Simulation summary

- TiO2(B), biaxially strained by -1.6% in the (001) plane: PBE maximum first-shell O–neighbour separation r_max 2.186 angstrom, strain along the (001) plane normal 1.610 %
- Na2WO4 in Fd-3m, +2.4% biaxial strain in the (001) plane: LDA me* 0.56 m_e
- Ru3IrCo3 in P3m1, uniaxial strain ∥ [0001]: -3%: PBE density of electronic states g(E) within roughly 0.4 eV on either side of the Fermi level 1.115 states/eV per atom, spin polarisation of the electronic states near the Fermi level -14.14 %, largest single-site spin moment (m_max) 1.696 μ_B, uniaxial stress σ (positive in tension) -12.26 GPa
- ordered Si0.625Ge0.375 in P-43m, biaxially strained by -3% in the (110) plane: PBEsol atomic volume 20 Å^3/atom
- BaPbO3 in Imma, +1% uniaxial strain along [100]: PET-OMAD-S (machine-learned potential) strain energy 0.650 meV/atom, uniaxial stress σ (positive in tension) 1.322 GPa
- In3Sn in Cmmm: LDA atomic volume 25 Å^3/atom
- SrTiO3 in P4mm: rigid-ion Morse (force field) (remark: doubtful) atomic volume 12 Å^3/atom; vs expt.: SrTiO3 (Pm-3m): volume 11.85 Å³/atom (diffraction)
- BaSrFeBiO6 in F-43m, uniaxial strain ∥ [110]: +1%: PBE (remark: not the ground state) largest single-site spin moment (m_max) 2.473 μ_B
- beta′-AgZn in Pm-3m: PBEsol VRH Poisson's ratio 0.388
- MoO3 in Pna21, +1.5% shear strain between [001] and [010]: HSE06@PBE theoretical energy band gap 3.2 eV; vs expt.: unstrained MoO3 (orthorhombic alpha-MoO3, Pnma): band gap 3.2 eV
- La2CrVO6 in P4/mmm: PBE (remark: doubtful) net magnetic moment μ 0.3 Bohr magnetons per atom
- Co5CrO8 in R-3m: PBE+U enthalpy of formation -1.6 eV/atom